First-principles data

## ordered In0.25Ga0.75P (R3m), neutral gallium on the phosphorus site (site 3 of 4), 32-site supercell
DFT-PBEsol results
average outward relaxation of the first-neighbor shell around the defect: 0.074 Å
maximum host-atom displacement Δr_max: 0.084 Å

## wurtzite HgSe (P63mc), (10-10) surface, 15.1 Å film
Stillinger-Weber (force field) results
surface formation energy: 0.5 J m⁻²

## Ba2BiNbO6 (I4/m)
HSE06@PBE results
calculated electronic band gap: 3.5 eV
experiment: Ba2BiNbO6 (double perovskite, R-3): band gap = 2.8 eV (film, 300 K, UV-vis-NIR absorption)

## TaAg (P4/nmm)
WC results
calculated electronic band gap: 0.0 eV